- C$_2$K$_2$O$_6$Sn (space group R$\bar{3}$m): r2SCANh theoretical least direct gap 3.78 eV, density 3.27 g/cm³
- GaHg$_2$Se$_4$Tl (space group P$\bar{4}$2$_1$c): HSE06 theoretical least direct gap 2.42 eV
- LuCmO$_3$ (space group Cm): HSE06 theoretical least direct gap 4.53 eV
- TlBO3 (space group R-3c): r2SCANh theoretical least direct gap 2.68 eV, theoretical band gap with spin-orbit coupling 2.09 eV, density 7.68 g/cm³, energy above competing phases -39 meV/atom
- AlNaS$_6$Sn$_2$ (space group I$\bar{4}$2d): HSE06 theoretical least direct gap 3.41 eV
- δ-zinc dichloride: HSE06 theoretical least direct gap 5.64 eV
- Ba2In2O5 (space group Ima2): r²SCAN theoretical least direct gap 1.40 eV [observed: optical gap 2.94 eV (at an unstated temperature, by diffuse reflectance spectroscopy, on a polycrystal)]
- mercury(II) bromide (HgBr$_2$) (space group Cmc2$_1$): HSE06 theoretical least direct gap 3.49 eV [observed: band gap 3.5 eV (end member of Hg(Br,I)2 series)]
- rubidium niobate (RbNbO$_3$) (space group Imma): HSE06 theoretical least direct gap 5.74 eV
- Br$_4$MgRb$_2$ (space group I4/mmm): HSE06 theoretical least direct gap 5.29 eV
- Sr4Bi2O (space group I4/mmm): GGA-PBE theoretical least direct gap 0.98 eV
- CoCuS$_4$Sn (space group Imma): HSE06 theoretical least direct gap 1.40 eV
- RbPbBr3 (space group P-1): HSE06 theoretical least direct gap 4.24 eV
- indium oxide hydroxide (InO(OH)) (space group P2$_1$3): r2SCAN+rVV10 theoretical least direct gap 2.45 eV [observed: InO(OH) (Pmn21): optical gap 3.7 eV (at an unstated temperature, by diffuse reflectance, on a powder)]
- trigonal F6LiPdTl (space group P312, #149): r²SCAN theoretical least direct gap 1.67 eV
- LiNiF3 (space group P1): r2SCAN+rVV10 theoretical least direct gap 3.35 eV
- Cl$_6$CrMn$_2$ (space group Pnnm): r2SCAN+U theoretical least direct gap 1.39 eV
- CsGdSiO4 (space group I-4): r²SCAN theoretical least direct gap 4.13 eV
- rhombohedral potassium niobium oxide: HSE06 theoretical least direct gap 4.87 eV, density 4.61 g/cm³, energy above competing phases -54 meV/atom [observed: KNbO3 (distorted perovskite, Amm2): density 4.62 g/cm³]
- F$_8$LaSb (space group P$\bar{1}$): r²SCAN theoretical least direct gap 5.43 eV
- AlLa$_2$NO$_3$ (space group P4/nmm): HSE06 theoretical least direct gap 2.79 eV
- (H3O)NaH3IO6 (space group R3): r2SCAN+rVV10 theoretical least direct gap 3.88 eV
- Fe$_3$GeKO$_7$ (space group P3): r²SCAN theoretical least direct gap 2.00 eV
- AcO$_4$Ta (space group I4$_1$/a): HSE06 theoretical least direct gap 6.57 eV
- Ba$_4$PbSTe$_4$ (space group R3m): HSE06 theoretical least direct gap 2.56 eV
- Cs$_2$F$_4$Sr (space group I4/mmm): HSE06 theoretical least direct gap 7.72 eV
- GaRbS$_6$Sn$_2$ (space group P1): HSE06 theoretical least direct gap 3.09 eV
- K$_3$NaO$_2$ (space group P4$_2$/mcm): HSE06 theoretical least direct gap 3.04 eV, density 2.40 g/cm³, energy above competing phases 45 meV/atom
- Ba3(BO3)2 (space group Cmc21): r²SCAN theoretical least direct gap 3.54 eV
- Mg$_3$P$_2$Te (space group P6$_3$22): r2SCANh theoretical least direct gap 2.09 eV, density 2.70 g/cm³, energy above competing phases 220 meV/atom
- monoclinic digallium triselenide: HSE06 theoretical least direct gap 2.14 eV [observed: band gap 1.98 eV (β, 300 K, electrical)]
- Be$_3$MgSe$_4$ (space group P$\bar{4}$3m): HSE06 theoretical least direct gap 3.61 eV